Simulation summary

* alpha-GeSe (space group Pnma): LDA theoretical band gap 0.2 eV [lab value: band gap = 1.16 eV (orthorhombic)]
* W4S5Se3 (space group Pm, no. 6), Pm atomic arrangement with 55% mixed pairs: HSE06 theoretical band gap 1.4 eV
* W4Se7Te (space group P3m1, no. 156), under biaxial strain of +2% in the (0001) plane: PBE0@PBE theoretical band gap 1.7 eV
* NbTiAlC (space group P3m1, no. 156): LAK theoretical band gap 0.0 eV
* cubic dilithium sulfide: GW (G0W0@PBE) theoretical band gap 5.1 eV
* tausonite (strontium titanium trioxide), using the CaTiO3 cell parameters: PBEsol theoretical band gap 1.9 eV [lab value: unstrained SrTiO3 (perovskite, Pm-3m): band gap = 3.3 eV]
* InGa2N3 (space group Cm, no. 8), under uniaxial strain of -2% in the [010] direction: HSE06@PBE theoretical band gap 1.7 eV
* 2H-SiC (space group P63mc), -1.5% uniaxial strain along [11-20]: GW (G0W0@PBEsol) theoretical band gap 3.0 eV [lab value: unstrained SiC (2H, P63mc): band gap = 3.33 eV (indirect)]
* tetragonal barium metatitanate (space group P4mm, no. 99): HSE06 theoretical band gap 3.3 eV [lab value: band gap = 3.2 eV]
* Ge3Si5 (space group Pm, no. 6), under uniaxial strain of -0.8% in the [100] direction: GFN1-xTB (tight binding) theoretical band gap 0.2 eV
* fluorite-type nickel disilicide, +2% biaxial (001) strain at constant perpendicular cell length: PW91 theoretical band gap 0.0 eV
* AgCuF4 (space group P21/c, no. 14), +3.6% shear, axes [001] and [010]: PBE+D3(BJ) theoretical band gap 0.0 eV
* HfTiW4 (space group F-43m, no. 216), +4.5% shear, axes [001] and [110]: PW91 theoretical band gap 0.0 eV
* Sc3InN4 (space group C2/m, no. 12): PBEsol theoretical band gap 0.6 eV
* Mo2GeO2, ultrathin sheet: MS2 theoretical band gap 0.0 eV
* V4AlSe8 (space group F-43m, no. 216): WC theoretical band gap 0.0 eV